Simulation summary

NbS$_{2}$ (P-3m1), +3% biaxial strain in the (0001) plane, other dimensions held / PBE+D3(BJ) / calculated bandgap energy: 0.00 eV; vs experiment: unstrained NbS2 (phase not stated): band gap 0 eV (a metal, no gap)
Ti$_{2}$SiO$_{6}$ (C2) / GW (G0W0 from PBE) / calculated bandgap energy: 6.34 eV
cubic CaZrO$_{3}$ (Pm-3m), at 3 GPa / HSE06@PBE / calculated bandgap energy: 5.30 eV
HfZrBi$_{2}$Br$_{2}$, atomically thin sheet, +1.5% biaxial strain in its plane / WC / calculated bandgap energy: 0.00 eV
Sn2Ge5Si (R3m), -1% biaxial strain in the (0001) plane / LDA / calculated bandgap energy: 0.00 eV
GaAlPSb (Pmm2) / GGA-PBEsol / calculated bandgap energy: 0.22 eV
Hf3Zr2C5 (C2/m), +1.6% uniaxial strain along [001] / WC / calculated bandgap energy: 0.00 eV
Al$_{2}$NP (P3m1) / PBEsol0 / calculated bandgap energy: 0.76 eV
KSbSeTe, sheet / revPBE+D3(BJ) / calculated bandgap energy: 0.57 eV
Mg$_{3}$Hg$_{5}$S$_{7}$Se (P3m1) / HSE06@PBE / calculated bandgap energy: 0.82 eV
ScGaO$_{3}$ (C2/m), +2.25% shear strain between [001] and [010] / GGA-PBEsol / calculated bandgap energy: 3.43 eV
ordered Sn$_{0.5}$Ge$_{0.5}$Se (Cmc2$_{1}$) / optB86b-vdW / calculated bandgap energy: 0.25 eV
SrHfO3 (P4/mbm) / LAK / calculated bandgap energy: 4.52 eV; vs experiment: SrHfO3 (cubic perovskite, Pm-3m): band gap 6.1 eV
In$_{2}$NSb (P3m1) / GGA-PBE / calculated bandgap energy: 0.00 eV
Co$_{4}$Ni$_{4}$Ge$_{3}$Si$_{5}$ (Pm) / GGA-PBE / calculated bandgap energy: 0.00 eV
ordered Al$_{0.25}$Ga$_{0.75}$N (Pmm2) / HSE06@PBE / calculated bandgap energy: 2.49 eV; vs experiment: Al0.25Ga0.75N (alloy, amorphous): optical gap 4.1 eV (film, from transmission cutoff near 300 nm, UV-visible transmission)
ZrTiN (Pmn2$_{1}$) / GGA-PBE / calculated bandgap energy: 0.00 eV
YScAl2O6 (P-3m1) / GGA-PBEsol / calculated bandgap energy: 3.86 eV
Ba$_{2}$ZrSnO$_{6}$ (Fm-3m) / LDA / calculated bandgap energy: 4.29 eV; vs experiment: BaZr0.5Sn0.5O3 (alloy, Pm-3m): band gap 4.2 eV (UV-vis diffuse reflectance at room temperature)
SiO$_{2}$ (I4$_{1}$/amd) / HSE / calculated bandgap energy: 8.19 eV; vs experiment: SiO2 (amorphous, fused silica): band gap 8.9 eV
Pb$_{3}$SnHf$_{2}$O$_{9}$ (P4/mmm) / r²SCAN / calculated bandgap energy: 2.97 eV
AgBiF$_{4}$ (Cmmm) / HSE06@PBE / calculated bandgap energy: 3.41 eV
Cu$_{2}$Ag$_{5}$In$_{3}$ (Pm), +3% biaxial strain in the (001) plane / LDA / calculated bandgap energy: 0.00 eV
tetragonal perovskite PbTiO$_{3}$, -1.6% uniaxial strain along [001] / GW (G0W0 from PBE) (remark: doubtful: the step to a band edge, which was taken from another method's bands, may not hold here) / calculated bandgap energy: 3.77 eV
Pb2OFCl (Cmme), +2.4% biaxial strain in the (001) plane / r2SCAN0 / calculated bandgap energy: 4.68 eV
Ca$_{4}$PSbO (I4mm), -0.8% biaxial strain in the (001) plane / HSE06@PBE / calculated bandgap energy: 2.00 eV
In2GeSiO7 (Cm), +1.5% biaxial strain in the (001) plane / GW (G0W0 from PBE) / calculated bandgap energy: 4.18 eV
KYNb$_{2}$O$_{6}$ (P4/mmm) / rVV10 / calculated bandgap energy: 0.00 eV
BaSnF6 (barium hexafluorostannate) (R-3), +1.5% biaxial strain in the (0001) plane / r²SCAN / calculated bandgap energy: 6.20 eV
TiTaW$_{2}$ (P-3m1), +2% uniaxial strain along [11-20] / LAK / calculated bandgap energy: 0.00 eV
Sn$_{2}$GeSiTe$_{8}$ (Pmmm) / r2SCAN+rVV10 / calculated bandgap energy: 0.00 eV
ordered Sn$_{0.5}$Ge$_{0.5}$ (Fmmm), +1.2% shear strain between [100] and [010] / r²SCAN / calculated bandgap energy: 0.00 eV